Computed values

| crystal | symmetry | case | theory | remark | result | measured |
|---|---|---|---|---|---|---|
| TbPO4 | I41/amd | - | LAK | - | volume 12.2 Å³ per atom | volume 12.19 Å³/atom (diffraction) |
| spinel Ag2MoO4 | - | - | B3LYP | - | static dielectric constant 13.0 | static permittivity 8.08 (ceramic, microwave, sintered at 450 C) |
| orthorhombic perovskite ScAlO3 | - | - | r2SCAN0 | - | theoretical least direct gap 7.97 eV | - |
| cubic CoSb3 | Im-3 | on the r2SCAN structure | B3LYP | - | theoretical least direct gap 0.97 eV | band gap 0.2 eV (skutterudite, approximate value) |
| orthorhombic Cs2Hg3S4 | Ibam | - | r2SCAN+D3 | - | lattice constant a 6.274 Å; lattice constant b 11.653 Å; lattice constant c 14.419 Å | a = 6.278, b = 11.601, c = 14.431 Å (293 K, diffraction, on the paper's own axes) |
| gamma′-Ni3Al | Pm-3m | - | HSE06 | - | Debye temperature 508 K | Debye temperature 467 K (Cu3Au type, calorimetric, from fit over 10 to 15 K, heat capacity) |
| monoclinic KCu4AsS4 | P2_1 | - | r2SCAN+D4 | - | lattice constant a 6.452 Å; lattice constant b 6.342 Å; lattice constant c 9.507 Å; cell angle β 102.63 degrees | - |
| layered perovskite Nd2Ti2O7 | - | - | r2SCAN+rVV10 | 4f levels left out | theoretical least direct gap 3.35 eV | - |
| beta-FeSe | P4/nmm | - | r2SCANh | in its own antiferromagnetic order | magnetic moment 0.00 μB per atom | - |
| 1T-ZrS2 | P-3m1 | on the r2SCAN+rVV10 structure | RPA | from hcp Zr | formation energy -1.72 eV per atom | formation enthalpy -577.39 kJ/mol (α, 298 K) |
| body-centered cubic Ag3PO4 | - | - | PBE0 | - | theoretical least direct gap 2.65 eV | - |
| monoclinic Li2In2GeS6 | Cc | - | r2SCAN+rVV10 | - | volume 22.4 Å³ per atom | volume 22.29 Å³/atom (296 K, diffraction) |
| orthorhombic CsOH | Cmc2_1 | - | HSE06 | - | formation energy -1.30 eV per atom | CsOH (Cmcm): formation enthalpy -406.5 kJ/mol (298 K) |
| palmierite-type Ba3V2O8 | - | - | revPBE+D3 | - | highest phonon at Γ with LO-TO splitting 908 cm⁻¹ | - |
| 1T-VCl2 | - | - | BLYP | it relaxed far from the starting structure | formation energy -1.30 eV per atom | formation enthalpy -452 kJ/mol (298 K) |
| chalcopyrite CuFeS2 | - | - | optB86b-vdW | in its own antiferromagnetic order | magnetic moment 0.00 μB per atom | - |